Computed values

According to hybrid DFT (HSE06), Br_Cl× in a sheet of AgBrCl (36-atom supercell) (remark: doubtful: the run may have ended in a false, metastable or unconverged electronic or spin state) has a WF of 6.7 eV.
According to DFT (PBEsol), a (001)-oriented surface of Si3C (#63) (film 8.3 angstroms in thickness) has a WF of 4.8 eV.
According to hybrid DFT (HSE06), a (101)-oriented surface of BaNiAuP (#129) (film 11.0 angstroms in thickness) (remark: doubtful: this k-mesh is coarse for a metal) has a WF of 3.0 eV.
According to r2SCAN+SOC, the (100) surface of SrMgAu5 (I-4m2) (3.6 Å film) has a WF of 4.8 eV.
At the DFT (PBEsol) level, the (111) surface of In3Sn (Pm-3m) (5.4 Å film) (remark: doubtful) shows a WF of 4.1 eV.
At the DFT (LDA) level, a free-standing 2D crystal of titanium(IV) telluride (TiTe2) (#166) (1 monolayer) (remark: doubtful) shows a WF of 5.2 eV. In experiments on TiTe2 (1T-CdI2 type, P-3m1), the work function is 5.5 eV ((001) face, very-low-energy electron diffraction).
At the hybrid DFT (HSE06) level, a (010)-oriented surface of Ca6Zn5Ga (#65) (film 22.9 angstroms in thickness) shows a WF of 3.1 eV.
At the GAM level, a (10-10)-oriented surface of Sc3RuPt2 (#164) (film 11.8 angstroms in thickness) shows a WF of 3.4 eV.